Within WC, TiGeO4 in Cmmm, #65 (remark: doubtful: it includes the strain energy of another functional's geometry) is found to have a formation energy from the elements of -2.41 eV/atom.
Ge2SSe in P2_1/m, #11 was studied in PW91 (remark: doubtful: it includes the strain energy of another functional's geometry), where its formation energy from the elements equals -0.25 eV/atom.
Na9SbP2 in Immm, #71 was studied in PBE (remark: doubtful: it includes the strain energy of another functional's geometry), where its formation energy from the elements equals -0.32 eV/atom.
Within PBEsol, CdZnGeO4 in Pmma, #51 is found to have a formation energy from the elements of -1.45 eV/atom.
SnGe2Si5C4 in Pm, #6 was studied in PBEsol (remark: doubtful: it includes the strain energy of another functional's geometry), where its formation energy from the elements equals 0.52 eV/atom.
BaSr4 in R-3m, #166 was studied in PET-MAD-S 1.6 (machine-learned potential), where its formation energy from the elements equals 0.01 eV/atom.
Within PET-MAD-S 1.6+D3(BJ) (machine-learned potential), a nanosheet of In2SeS in R3m, #160 (thickness 1 layer) is found to have a formation energy from the elements of -0.65 eV/atom.
Within PET-OMat-S (machine-learned potential), ScGe2SbSe5 in P3m1 (remark: doubtful: it includes the strain energy of another functional's geometry) is found to have a formation energy from the elements of -0.62 eV/atom.
Experimentally, HfSiO4 (I41/amd) has a formation enthalpy of -2050 kJ/mol (powder, 298 K, drop solution calorimetry). Within PBE, HfSiO4 in Cmmm (remark: doubtful: it includes the strain energy of another functional's geometry) is found to have a formation energy from the elements of -2.88 eV/atom.
When Li2H2SO5 (P21) is measured, the formation enthalpy is -414.2 kcal/mol, or -1.7961 eV/atom (298 K). Within PBEsol, Li2H2SO5 in P2_1, #4 is found to have a formation energy from the elements of -1.75 eV/atom.
Hf3Ti5N4 in Amm2, #38 was studied in LDA (remark: doubtful: it includes the strain energy of another functional's geometry), where its formation energy from the elements equals -1.55 eV/atom.
Within PET-OMAD-S (machine-learned potential), MoReS4 in C2/m, #12 (remark: doubtful: it includes the strain energy of another functional's geometry) is found to have a formation energy from the elements of -0.69 eV/atom.